r2SCAN predicts that ScNaCl3 [Fddd, #70] has a magnetic moment of 0.00 μB per atom. r2SCAN+rVV10 predicts that In6Ba2Se11 [P1, #1] has a heat of formation of -1.04 eV/atom. r2SCAN predicts that OsNbB [Pmma, #51] has an average volume per atom of 12.3 A^3/atom. Measurements on FeBiO3 (R3c) find an ordered moment of 3.75 μB (for Fe) and a saturation magnetisation of 0.0146 T (nanostructure, 300 K, weak ferromagnetism, nanocrystalline film, from hysteresis loop). r2SCAN+U gives FeBiO3 [Cc, #9] a site magnetic moment (max.) of 3.77 μB, a magnetization of 0.00 T and an energy gain of the FM state over the most stable alternative spin configuration of -156 meV per magnetic atom. r2SCAN gives ilmenite NbNaO3 a magnetic moment of 0.00 μB per atom. As measured, NiSb2O4 (P42/mbc) has a volume of 14.79 Å³/atom (diffraction). r2SCAN+U predicts that NiSb2O4 [P42/mbc] has an average volume per atom of 15.1 A^3/atom. r2SCAN+rVV10 gives AlFe2Mn4Si [P-4m2, #115] a site magnetic moment (max.) of 3.47 μB, a magnetization of 0.15 T, a magnitude of the spin polarisation P at the Fermi energy of 38 % and an energy gain of the FM state over the most stable alternative spin configuration of -106.7 meV per magnetic atom. Experiment gives VCa3N3 (Cmcm) a volume of 16.04 Å³/atom (diffraction). r2SCAN+rVV10 predicts that VCa3N3 [P63/m, #176] has an average volume per atom of 16.4 A^3/atom. r2SCAN predicts that Cu2BaGe2 [I4/mmm, #139] (spin-restricted) has a bulk modulus B_0 of 67 GPa. PBE gives AlB2-type LuB2 [P6/mmm] a heat of formation of -0.69 eV/atom. r2SCAN predicts that RuTa2 [I4/mmm, #139] has a heat of formation of -0.34 eV/atom. r2SCAN gives SiF4 [I-43m] a calculated energy band gap of 8.89 eV. r2SCAN gives FeTiP [P-62m, #189] a calculated energy band gap of 0.00 eV. the Bethe-Salpeter equation (on r2SCAN's bands) gives TiSbI3Cl4 [P63mc, #186] (gap: HSE06) a lowest singlet exciton binding energy from the Bethe–Salpeter equation of 0.557 eV. HSEsol predicts that PbKCsCl6 [F-43m, #216] has a calculated energy band gap of 2.60 eV. r2SCAN predicts that V2PO4F [Cc, #9] has a site magnetic moment (max.) of 2.13 μB, a magnetization of 0.00 T and an energy gain of the FM state over the most stable alternative spin configuration of -177.1 meV per magnetic atom.